DFT results

Compound & Space group & System & measured & Method & Remark & Result \\
\hline
Be4NiSi & F-43m & Al substituting for Be, 1 in 16 & - & PBEsol & doubtful & DOS within ~0.4 eV of E$_F$ 0.261 states/eV per atom \\
GaB$_2$P$_3$ & Cmc2$_1$, orthorhombic & - & - & PBE & - & formation enthalpy -0.2 eV atom⁻¹ \\
α-quartz-type GaAsO4 & P3121 & - & - & PBEsol & - & theoretical E$_{gap}$ 3.3 eV \\
indium bromide InBr & Cmcm, orthorhombic & free-standing 2D crystal, 1-layer-thick film & - & rev-vdW-DF2 & - & ionization potential (IP) 5.2 eV \\
sulvanite Cu$_3$VS$_4$ & P-43m, cubic & - & band gap = 1.3 eV (infrared absorption edge) & HSE06 & - & theoretical E$_{gap}$ 2.0 eV \\
Sn$_2$Si$_3$CGe$_4$ & Cm, monoclinic & - & - & PET-OMat-S (machine-learned potential) & - & B$_0$ 67 GPa \\
PbSiGe$_2$ & Pmn2$_1$, orthorhombic & neutral germanium-site vacancy (next to 1 Pb and 3 Si), 32-atom host supercell & - & r2SCAN & - & average outward breathing displacement of the defect's nearest neighbours -0.450 Å; largest displacement magnitude among host-lattice atoms 2.072 Å \\
Ga$_3$Te$_2$Se & Cm, monoclinic & - & - & MACE-MPA-0+D3(BJ) (machine-learned potential) & - & B$_0$ 25 GPa \\
InGaSSe & Cm, monoclinic & free-standing 2D crystal, 2 ML & - & HSE06@PBE & - & theoretical E$_{gap}$ 2.1 eV \\
SnSi$_5$C$_6$ & P3m1, trigonal & nitrogen atom occupying a carbon lattice site (site 2 of 6), 1 of 24 replaced & - & PBEsol & - & lattice constant a 3.157 Å; c-axis lattice parameter 15.51 Å; average distance from the dopant site to its 4 nearest neighbors 1.946 Å; volume change per atom -0.451 % \\
PtSn4 & Ccce & (001) surface, 6.4 Å film & - & LDA & - & surface energy per unit area 0.8 J/m² \\
Ru-Al compound RuAl$_2$ & P-3m1, trigonal & (10-10) facet, film thickness 19.8 Å & - & PBEsol & - & DOS within ~0.2 eV of E$_F$ 0.600 states/eV per atom \\
Fe2B & I4/mcm & (101) surface, 8.0 Å film & - & PBE & - & net spin moment 1.4 μB/atom \\
SnSSe & P3m1 & In substituting for Sn (site 5 of 5), 20% In & - & rev-vdW-DF2 & - & theoretical energy separation between the highest filled and lowest empty states 0.000 eV \\
HInO$_2$ & Pmn2$_1$, orthorhombic & - & optical gap = 3.7 eV (at an unstated temperature, by diffuse reflectance, on a powder) & PBE0@PBE & - & theoretical min. direct gap 4.612 eV \\
SiGe & P21 & neutral H interstitial, 32-atom cell, Ge-rich & - & r2SCAN & doubtful & formation energy E$_f$ 1.6 eV \\
Ta$_2$AsP & Imm2, orthorhombic & neutral antisite phosphorus on the arsenic sublattice, 36-atom cell, chemical potentials of the pure elements & - & SCAN & doubtful: it includes the strain energy of another functional's geometry & formation energy E$_f$ -0.7 eV \\
WMoS$_2$Te$_2$ & Cm, monoclinic & free-standing 2D crystal, 3 ML & - & r²SCAN+D3(BJ) & - & ionization potential (IP) 5.1 eV \\
zirconium molybdenum nitride ZrMoN$_2$ & P-6m2, hexagonal & (11-20) facet, film thickness 4.5 Å & - & r2SCAN & - & surface energy per unit area 1.7 J/m² \\
(101)-oriented TlSe-type TlInSe$_2$ surface & - & film thickness 10.4 Å & - & HSE06@PBE & - & conduction band minimum below the vacuum level 3.3 eV \\
Ta-Nb-W-Mo compound TaNbW$_2$Mo$_2$ & Amm2, orthorhombic & (010) facet, film thickness 9.0 Å & - & PBE & - & workfunction 4.7 eV \\
vanadium oxide VO$_2$ & - & film with its surfaces parallel to the (100) planes, ~11 Å thick, outermost O replaced by Se & - & r2SCAN & - & workfunction 5.4 eV \\
chromium chloride CrCl$_3$ & - & free-standing 2D crystal & - & PBE & - & theoretical E$_{gap}$ 1.9 eV \\
cadmium copper sulfide CdCuS$_2$ & P3m1, trigonal & (11-20) facet, film thickness 5.7 Å & - & PBE & - & DOS within ~0.2 eV of E$_F$ 0.813 states/eV per atom \\
zirconium tantalum carbide ZrTa$_2$C$_3$ & P-3m1, trigonal & (10-10) facet, film thickness 8.3 Å & - & SCAN & - & workfunction 4.5 eV \\
GaAl$_5$As$_2$P$_4$ & Pm, monoclinic & - & - & PBEsol & doubtful: it includes the strain energy of another functional's geometry & formation enthalpy -0.5 eV atom⁻¹ \\
pyrite-type PtSb$_2$ & Pa-3, cubic & - & - & r²SCAN+rVV10 & - & DOS within ~0.4 eV of E$_F$ 0.137 states/eV per atom \\
In2GaN3 & P3m1 & (11-20) surface, 6.8 Å film & - & PBE & - & conduction band minimum below the vacuum level 4.5 eV \\
beta-cristobalite SiO$_2$ & I-42d, tetragonal & fluorine atom occupying an oxygen lattice site, 1 of 16 replaced & - & r2SCAN & - & lattice constant a 4.999 Å; c-axis lattice parameter 7.525 Å; average distance from the dopant site to its 2 nearest neighbors 1.877 Å; volume change per atom 4.286 % \\
hafnium zirconium sulfide HfZrS$_4$ & Pc, monoclinic & - & - & PBEsol & - & average distance d$_{avg}$ from Zr to the 7 nearest atoms 2.603 Å; average distance d$_{avg}$ from Hf to the 7 nearest atoms 2.588 Å \\
Sn$_2$Ge$_2$S$_3$Te & Pm, monoclinic & free-standing 2D crystal, 2 ML & - & rev-vdW-DF2 & doubtful: the gap is so narrow that the bands may be inverted & hole effective mass (harmonic mean over directions) 0.361 m₀ \\
(101)-oriented tetragonal BaFe$_2$As$_2$ surface & - & film thickness 11.4 Å & - & PET-OMat-S (machine-learned potential) & - & surface energy per unit area 0.8 J/m² \\